Simulation summary

* NaMgAs in P4/nmm, no. 129: GGA-PBE V/N 23.4 Å³/atom [experiment: volume 23.26 Å³/atom (diffraction)]